SrTiO3 (Amm2), -3% uniaxial strain along [001]
functional: B3LYP
theoretical band gap Eg: 3.6 eV
expt.: unstrained SrTiO3 (perovskite, Pm-3m): band gap 3.3 eV

InGaAl2O6 (R32), R32 order with 0% unlike pairs
functional: DFT (PBEsol)
density: 5.639 g/cm3
average distance from each atom to its closest neighbor: 1.923 angstrom
length of lattice vector a: 5.035 angstrom
cell parameter along the c axis: 26.92 angstrom

Ga6P2AsSb3 (P3m1)
functional: DFT (PBEsol)
remark: without LO-TO splitting
ω_max(Γ): 349 cm⁻¹

Pt3Se4Te2 (C2/m), pressurized to 1.5 GPa
functional: DFT (PBE)
atomic volume: 22 Å^3/atom

Sn2S3Se (P3m1), at 1 GPa
functional: optB88-vdW
theoretical band gap Eg: 0.5 eV

MgNi2O3 (P-3m1), -3% biaxial strain in the (0001) plane
functional: DFT (r2SCAN)
remark: doubtful
conduction-band effective mass: 1.42 mₑ

Pb5S2SeTe2 (I4mm)
functional: DFT (PBE)
atomic volume: 32 Å^3/atom

β-Ge3N4 (P63/m), +2% biaxial strain in the (0001) plane
functional: DFT (PBEsol)
remark: without LO-TO splitting
ω_max(Γ): 856 cm⁻¹
expt.: unstrained Ge3N4 (Fd-3m): highest zone-centre phonon 856 cm⁻¹ (powder, Raman spectroscopy)

Ba2CuSe3 (P-6)
functional: DFT-LDA
remark: doubtful: the average over energy may be far from the value at the Fermi level itself, and can even change the other way
density of states N(E) averaged over approximately EF ± 0.2 eV: 0.965 states/eV per atom

wurtzite GaN (P63mc), +2% biaxial strain in the (0001) plane
functional: DFT (PBE)
lowest optical phonon frequency at Γ (imaginary shown as negative): 137.7 cm⁻¹
mean high-frequency relative permittivity: 6.219
orientationally averaged refractive index in the long-wavelength limit: 2.494
expt.: unstrained GaN (P63mc): electronic permittivity 5.35; unstrained GaN (hexagonal, P63mc): refractive index 2.4

BaSrZr2O6 (Pmm2)
functional: LAK
remark: doubtful
hole effective mass (harmonic mean over directions): 1.333 mₑ

Al5P4As (I-4), (001) biaxial strain, ε = -3%
functional: DFT (PBEsol)
lowest optical phonon frequency at Γ (imaginary shown as negative): 131.9 cm⁻¹
mean high-frequency relative permittivity: 8.585
orientationally averaged refractive index in the long-wavelength limit: 2.930

Pb4GeSn3 (P2), ε_[001] = +1%, uniaxial
functional: DFT (r2SCAN)
largest Pb–ligand distance in the first coordination shell: 2.973 angstrom
mean transverse strain ε_trans: -0.347 %

Pt3Ag (Cmmm)
functional: DFT (r2SCAN)
density of states N(E) averaged over approximately EF ± 0.2 eV: 0.806 states/eV per atom

Ga4Se3S (P3m1)
functional: PBEsol+D3(BJ)
theoretical lowest direct bandgap: 0.840 eV

Al2TaNbO8 (C2/m)
functional: MACE-MPA-0 (machine-learned potential)
remark: without LO-TO splitting
ω_max(Γ): 791 cm⁻¹